Computed values

Within r²SCAN, Al$_{6}$NiCo (space group Pmc2$_{1}$, orthorhombic) is found to have a volume of 14 Å³/atom.
Ba$_{4}$Sb$_{2}$O (space group I4mm, tetragonal) was studied in r²SCAN, where its volume equals 37 Å³/atom. In the lab, Ba4Sb2O (I4/mmm) shows a volume of 33.55 Å³/atom (diffraction).
Within r²SCAN, MnLi$_{2}$OSe (space group I4/mmm, tetragonal) is found to have a volume of 13 Å³/atom.
Within r²SCAN, AlAuCuMn (space group F-43m, cubic) is found to have a volume of 15 Å³/atom.
Within r²SCAN, Ta$_{2}$CN (space group P6$_{3}$/mmc, hexagonal) is found to have a volume of 11 Å³/atom.
Within r²SCAN, SnHfOs$_{2}$ (space group Fm-3m, cubic) is found to have a volume of 17 Å³/atom.
Cr$_{2}$Al$_{5}$TlO$_{12}$ (space group R-3, rhombohedral) was studied in r2SCAN+rVV10, where its volume equals 10 Å³/atom.
TaUO$_{5}$ (space group P222$_{1}$, orthorhombic) was studied in r2SCAN+rVV10, where its volume equals 14 Å³/atom.
ThCsCl$_{5}$ (space group Pnma, orthorhombic) was studied in r2SCAN+rVV10, where its volume equals 36 Å³/atom.
UCo3NiB (space group P6/mmm) was studied in r²SCAN, where its volume equals 12 Å³/atom.
ZnBeGe2N4 (space group Pm) was studied in r2SCANh, where its volume equals 10 Å³/atom.
FeThSi (space group I4$_{1}$md, tetragonal) was studied in GGA-PBE, where its volume equals 20 Å³/atom.
Within r2SCAN+D4, Si$_{2}$H$_{5}$Cl$_{2}$ (space group P1, triclinic) is found to have a volume of 18 Å³/atom.
La3ScO6 (space group R-3) was studied in r²SCAN, where its volume equals 17 Å³/atom.
NaCsGeF$_{6}$ (space group P6$_{3}$mc, hexagonal) was studied in r2SCANh, where its volume equals 18 Å³/atom.
Within HSE06, MgPb$_{2}$F$_{6}$ (space group I4/mmm, tetragonal) is found to have a volume of 14 Å³/atom.
Within GGA-PBE, MnLiO$_{2}$ (space group R-3m, rhombohedral) is found to have a volume of 8 Å³/atom. In the lab, MnLiO2 (Pmmn) shows a volume of 9.17 Å³/atom (diffraction).
Ba2HfOF6 (space group C2/c) was studied in r²SCAN, where its volume equals 15 Å³/atom.
CaFeO(AsO4) (space group C2/c) was studied in r2SCAN+rVV10, where its volume equals 12 Å³/atom.
double perovskite WNiBa$_{2}$O$_{6}$ was studied in r2SCAN+U, where its volume equals 13 Å³/atom. When it is measured, the volume is 13.12 Å³/atom (diffraction).
Within GGA-PBEsol, RbSnF3 (space group P31c) is found to have a volume of 25 Å³/atom. Experimentally, RbSnF3 (P21/c) has a volume of 20.64 Å³/atom (296 K, diffraction).
Within r²SCAN, Ca3Fe2O5Br2 (space group Fmm2) is found to have a volume of 16 Å³/atom.
Mn2OCl2 (space group I4/mmm) was studied in r2SCAN+U+rVV10, where its volume equals 19 Å³/atom.
Within r²SCAN, Co$_{2}$O$_{5}$P (space group I4$_{1}$/amd, tetragonal) is found to have a volume of 11 Å³/atom.
Within r2SCAN+D4, P$_{4}$S$_{3}$I$_{2}$ (space group P2$_{1}$/m, monoclinic) is found to have a volume of 30 Å³/atom. As measured, P4S3I2 (P-1) has a volume of 28.89 Å³/atom (180 K, diffraction).
CoNiBa$_{4}$N$_{4}$ (space group P4/mmm, tetragonal) was studied in GGA-PBE, where its volume equals 22 Å³/atom.
Ga$_{6}$Pt$_{7}$Sc$_{4}$ (space group Im-3m, cubic) was studied in GGA-PBE, where its volume equals 17 Å³/atom.
Within r²SCAN, Be$_{2}$Rh$_{3}$La (space group P6/mmm, hexagonal) is found to have a volume of 15 Å³/atom.
Within r²SCAN, PbCaF$_{6}$ (space group Fm-3m, cubic) is found to have a volume of 20 Å³/atom.
Within HSE06, BeLi$_{2}$O$_{2}$ (space group Iba2, orthorhombic) is found to have a volume of 8 Å³/atom.
Sr2FeO4 (space group C2/m) was studied in r2SCAN+U, where its volume equals 16 Å³/atom.
VBaCs$_{2}$Br$_{6}$ (space group P2$_{1}$/c, monoclinic) was studied in GGA-PBE, where its volume equals 38 Å³/atom.